Simulation summary

Within PET-OMat-S (machine-learned potential), orthorhombic ordered Sn0.125Si0.875 (Amm2, orthorhombic) is found to have a bulk modulus of 77 GPa.

Within MACE-MPA-0 (machine-learned potential), cubic LaZn (Pm-3m, cubic) is found to have a bulk modulus of 44 GPa.

Within PET-OMat-S (machine-learned potential), InGa2Sb3 (P3m1) is found to have a bulk modulus of 40 GPa.

rhombohedral ScGaO3 (R-3, rhombohedral) was studied in SevenNet-0 (machine-learned potential), where its bulk modulus equals 190 GPa.

trigonal GeSSe (P3m1, trigonal) was studied in LDA, where its bulk modulus equals 43 GPa.

Within PBEsol, rhombohedral cadmium zirconate (R3c, rhombohedral) is found to have a bulk modulus of 175 GPa.

FeSi-type ruthenium monosilicide was studied in PBE, where its bulk modulus equals 202 GPa.

δ-tungsten mononitride (at the lattice parameters of WC) was studied in PBEsol, where its bulk modulus equals 371 GPa. Experiment gives unstrained WN (P-6m2) a bulk modulus of 342 GPa (powder, hydrostatic volume compression).

Within PBEsol, orthorhombic TiTaGe2 (Amm2, orthorhombic) is found to have a bulk modulus of 157 GPa.

Within optB88-vdW, bcc Fe (Im-3m) is found to have a bulk modulus of 204 GPa. As measured, Fe (Im-3m) has a bulk modulus of 168 GPa (293 K).

orthorhombic Ni3Cu3Sn2 (Amm2, orthorhombic) was studied in MACE-MPA-0 (machine-learned potential), where its bulk modulus equals 131 GPa.

Within PET-OMAD-S+D3(BJ) (machine-learned potential), trigonal ordered In0.25Ga0.75Te0.25Se0.75 (P3m1, trigonal) is found to have a bulk modulus of 36 GPa.

trigonal InGaAlP3 (P3m1, trigonal) was studied in r2SCAN, where its bulk modulus equals 81 GPa.

orthorhombic KVOTe (Pmm2, orthorhombic) was studied in SevenNet-0 (machine-learned potential) (remark: doubtful: it relaxed to a cell whose proportions differ from the given one's by over 8%), where its bulk modulus equals 28 GPa.

Within SevenNet-l3i5+D3(BJ) (machine-learned potential), tetragonal ordered Ca0.5Ba0.5SnO3 (P4/mmm, tetragonal) is found to have a bulk modulus of 148 GPa.

MoSTe (F-43m) was studied in CHGNet 0.3.0 (machine-learned potential), where its bulk modulus equals 22 GPa.